Calculated properties

- tetragonal ScTaO4 (scandium tantalate) (I-4m2): LDA volume 13 Å³/atom
- tetragonal Mg2Zn3O5 (I-4m2): LDA mean electron effective mass 0.24 m_e
- monoclinic Pb2SnZnS4 (Pm): PBEsol mean electron effective mass 0.49 m_e
- SrCaOTe (P63mc): SevenNet-l3i5 (machine-learned potential) bulk modulus 41 GPa
- monoclinic ZrSSe (P2_1/m), +1.5% biaxial strain in the (100) plane: HSE06+D3 theoretical smallest direct gap 1.706 eV, energy relative to the unstrained cell 4.871 meV/atom, mean in-plane stress, positive in tension 2.061 GPa
- trigonal Nb2C (diniobium carbide) (P-3m1), -2.4% uniaxial strain along [0001]: PBEsol volume 14 Å³/atom
- monoclinic InGaSSe2 (Cc): HSE06 theoretical band gap 2.5 eV
- Zr4FePd (P4/mmm): PBEsol (remark: without LO-TO splitting) highest zone-center phonon frequency 223 cm-1
- orthorhombic HfWZr2C4 (Pmmm): r2SCAN density of states within about 0.2 eV of the Fermi level 0.310 states/eV per atom
- 2H-gallium(II) sulfide, -2.25% uniaxial strain along [0001]: r2SCAN50 theoretical band gap 4.4 eV; vs experimental value: unstrained GaS (P63/mmc): band gap = 2.55 eV (derivative of transmittance and reflectance spectra)
- cubic Cs2S (cesium sulfide) (Fm-3m): HSE06 theoretical band gap 2.9 eV
- Zn3Te2Cl2 (I213): PBEsol (remark: without LO-TO splitting) highest zone-center phonon frequency 244 cm-1
- tetragonal Ta2NbGe2 (P4/mbm): HSE06 formation energy -0.4 eV/atom
- rhombohedral Nb3V3AlSn (R3): optB86b-vdW volume 16 Å³/atom
- rhombohedral RuPt4 (R-3m): HSE06 (remark: without LO-TO splitting) highest zone-center phonon frequency 231 cm-1
- CaAgInSe3 (Cm): PBE0 theoretical smallest direct gap 1.954 eV